Computed values

Formula	Space group	System	lab value	Functional	Remark	Result
CrVO4-type GaPO4	Cmcm	-	GaPO4 (P3121): band gap = 7.1 eV	SCAN	-	calculated band gap 3.96 eV
Cr3FeCo4	P2/m	-	-	r2SCAN	-	volume 10.3 Å3/atom
Ca1 O8 Rb2 Se2	R-3m	(0001) plane strained biaxially by -2.25%	-	PBEsol	doubtful	harmonic average of the effective mass of holes over crystal directions 2.921 m_e
C10H10F4N2Zn	P21/c	-	-	r2SCAN+D3(BJ)-ATM	-	effective mass of electrons 2.62 m_e
lanthanum manganese palladium antimonide LaMnPdSb2	P4/nmm	-	-	vdW-DF2	-	N(E) within ~0.2 eV of EF 0.601 states/eV per atom; spin polarization near EF -32.03 %; largest atomic spin magnetic moment 3.487 μB
Al5Zn intermetallic	Pmma	-	-	PBEsol	without LO-TO splitting	top zone-centre optical mode 325 1/cm
Ca6 I6 O2 S1	P-31m	-	-	SevenNet-l3i5+D3(BJ) (machine-learned potential)	-	volume 27.9 Å3/atom
C4H12Cl2CoN20	P4nc	at 8 GPa	-	r2SCAN	doubtful	harmonic average of the effective mass of holes over crystal directions 1.144 m_e
As1 Ga1 H1 Rb1	P63mc	-	-	r2SCAN	-	bulk modulus K 37 GPa
Ni4FeAl5	P4/mmm	-	-	r2SCAN	-	volume 11.7 Å3/atom
BaSr3O3	R3m	-	-	HSE06	-	calculated band gap 0.79 eV
Fe7GaN2	P4/mmm	-	-	PET-OMat-S (machine-learned potential)	-	E_f -0.12 eV atom⁻¹
La3RhAl3Sn2 intermetallic	P-62m	-	-	mBEEF	-	N(E) within ~0.2 eV of EF 0.377 states/eV per atom
CuAu-ordered CuInS2	P-4m2	-	CuInS2 (I-42d): electron mass = 0.16 m_e	r2SCAN	-	effective mass of electrons 0.08 m_e
niobium tin gold carbide Nb8Sn3AuC4	Imm2	at 3 GPa	-	PET-OMAD-S (machine-learned potential)	-	volume 15.0 Å3/atom
hafnium zirconium vanadium nitride HfZr2VN4	Cm	uniaxially strained by -1.5% along [100]	-	HSE06	-	N(E) within ~0.4 eV of EF 0.190 states/eV per atom; largest atomic spin magnetic moment 1.857 μB
barium tin telluride Ba3SnTe4	Pmm2	-	-	PBEsol	-	calculated smallest direct gap 1.114 eV
β-Cr2N	-	-	formation enthalpy = -0.38 eV/atom (298 K)	MS-B86bl	-	E_f -0.10 eV atom⁻¹
BiSF	P63mc	-	-	LDA	doubtful	effective mass of electrons 0.40 m_e
CrMnCu6 intermetallic	P4/mmm	-	-	LDA	not the ground state; doubtful: it includes the strain energy of another functional's geometry	E_f 0.32 eV atom⁻¹
ordered Mn2FeGe0.5Si0.5	P-4m2	(001) plane strained biaxially by -1.2%	-	MACE-MPA-0 (machine-learned potential)	-	ΔE vs. the undeformed cell 1.810 meV atom⁻¹; average in-plane stress (tensile positive) -2.072 GPa
RuPt2Ni2Ga5 intermetallic	P4mm	-	-	WC	-	N(E) within ~0.2 eV of EF 0.421 states/eV per atom
Ag2MgI4	Cmmm	-	-	vdW-DF2	-	elastic Debye temperature θD 146.8 K
C16H16N2S4	P-1	-	-	DD-RSH-CAM	-	calculated smallest direct gap 4.544 eV